* ScInB₂N₄ (space group I4̄2m, no. 121), in the unit cell of InGaB₂N₄: DD-RSH-CAM theoretical band gap 3.6 eV
* WPtCaO₆ (space group P312, no. 149): DFT-r2SCAN theoretical band gap 2.3 eV
* caesium bromide (space group P6₃/mmc, no. 194): DFT-r2SCAN theoretical band gap 4.9 eV [measured: CsBr (Pm-3m): band gap 7.3 eV]
* Mg₄Rb₂KCsP₄ (space group I4mm, no. 107): DFT-HSE06 theoretical band gap 2.3 eV
* La4Pd3O8 (space group I4/mmm), +0.8% biaxial strain in the (001) plane: r2SCAN+SOC theoretical band gap 0.0 eV
* GaMg₃Ba₂ (space group R3̄m, no. 166): DFT-r2SCAN theoretical band gap 0.0 eV
* Cu₄Zn₂Pt (space group I4/mmm, no. 139): r2SCAN+SOC theoretical band gap 0.0 eV
* Zn₄MgS₃Se₂ (space group R3m, no. 160), under uniaxial strain of +3.6% in the [11̄00] direction: GW (G0W0 from r2SCAN) theoretical band gap 2.8 eV
* HfSb2 (space group P4/nmm): HISS theoretical band gap 0.0 eV
* Hg₃SeTe₂ (space group C2, no. 5): vdW-DF3-opt2 theoretical band gap 0.8 eV
* AuLuO₂ (space group P6₃/mmc, no. 194): DFT-r2SCAN theoretical band gap 2.7 eV
* Nb₂MoS₆ (space group R3̄, no. 148): vdW-DF-cx theoretical band gap 0.0 eV